hexagonal Mg₄Zn₃(0001) (space group P6₃/m, #176), 4.6 Å thick by r2SCAN+D3(BJ)-ATM → calculated band gap 0.00 eV
tetragonal Cs₂MoOF₅(100) (space group I4mm, #107), 12.9 Å thick by HSEsol → largest spin moment on one atom 0.528 μB
orthorhombic AgNCO (space group Cmcm, #63) by HSE06+D3 → calculated widest gap near the Fermi level 3.589 eV, calculated gap between filled and empty levels 3.589 eV [measured: optical gap 4.0 eV (optical)]
orthorhombic MgPb₄S₄Se (space group Imm2, #44) by r2SCAN → volume 25.6 Å³ per atom
C15 TaV₂ (space group Fd3̄m, #227), cadmium atom occupying a tantalum lattice site, 1-in-8 replacement by r2SCAN → lattice constant a 7.123 Å, mean distance from the doped site to its 16 nearest neighbours 3.047 Å, change in volume per atom 0.909 %
orthorhombic LaNi₂Al₅ (space group Immm, #71) by r2SCAN+rVV10 → density of states within about 0.4 eV of the Fermi level 0.323 states/eV per atom
monoclinic CdHg₂SeTe₂ (space group C2, #5), aluminum atom occupying a cadmium lattice site, 1-in-4 replacement by PBEsol → substitution energy 0.38 eV
Mn₂AlB₂ MAB phase by MVS → net magnetic moment 0.89 μB per atom
tetragonal Cd₂SPo (space group I4̄2d, #122) by r2SCAN-L (remark: doubtful: the gap is so narrow that the bands may be inverted) → mean electron effective mass 0.04 electron masses
monoclinic Fr₂Te₃ (space group Cc, #9), selenium atom occupying a tellurium lattice site (5-fold site), 1-in-18 replacement by PBEsol → lattice constant a 8.311 Å, lattice constant b 12.52 Å, lattice constant c 8.427 Å, mean distance from the doped site to its 2 nearest neighbours 2.629 Å, change in volume per atom -0.400 %
HfNiSb (space group Pmma) by HSEsol → calculated band gap 0.00 eV
D019 Ti₃Sn (space group P6₃/mmc, #194) by r2SCAN → lattice constant a 5.890 Å, lattice constant c 4.747 Å [measured: a = 5.916, c = 4.764 Å (D0_19, Ni3Sn type)]
monoclinic TaRuNiSi₃ (space group Cm, #8) by r2SCAN → calculated band gap 0.00 eV
cubic CaSiO₃ perovskite, palladium atom occupying a calcium lattice site, with 25% palladium by PBEsol+SOC → net spin moment of the cell 1.973 μB, largest spin moment on one atom 1.201 μB, largest orbital moment on one atom, in size 0.286 μB
tetragonal NiBi₄ (space group P4/nbm, #125) by r2SCAN (remark: doubtful) → lowest optical phonon at the zone centre (negative if imaginary) 18.16 cm⁻¹
tetragonal LaRh₂P₂(100) (space group P4/nmm, #129), 12.5 Å thick by r2SCAN → work function 3.87 eV
tetragonal YCo₄Sn₂Ge₄ (space group I4̄2m, #121) by LDA → density of states within about 0.4 eV of the Fermi level 0.515 states/eV per atom
RbSnCl3 (space group Amm2), (010) surface, 15.2 Å film by MS0 (remark: doubtful: the cells may differ in a second way, such as a distortion that only some of them made, so their differences needn't come from the stated change) → ionization potential 5.31 eV
monoclinic MnAu₂Ag₆ (space group C2/m, #12) by LDA → density of states within about 0.2 eV of the Fermi level 0.361 states/eV per atom, largest spin moment on one atom 3.882 μB
ScNbPd14 (space group P4/mmm), neutral Pd vacancy (site 1 of 5), 32-atom cell, from the pure elements by OFR2 (remark: doubtful: it includes the strain energy of another functional's geometry) → formation energy 1.51 eV
La₂PdCuO₆, (112̄0) thin film, thickness ≈ 8 Å by MGGAC → net magnetic moment 0.06 μB per atom
rhombohedral Cu₇Al₆ (space group R3̄m, #166) by SOGGA (remark: doubtful: it includes the strain energy of another functional's geometry) → formation energy -0.16 eV per atom
monoclinic La₄RuAu(010) (space group C2/c, #15), 12.7 Å thick by r2SCAN+SOC (remark: doubtful: it includes the strain energy of another functional's geometry) → surface energy 0.62 J/m²
tetragonal Ti₂WAl (space group P4/mmm, #123), neutral tungsten antisite on the titanium site, supercell size: 32 atoms, reference: pure elements by HSE06 (remark: doubtful: it includes the strain energy of another functional's geometry) → formation energy 0.56 eV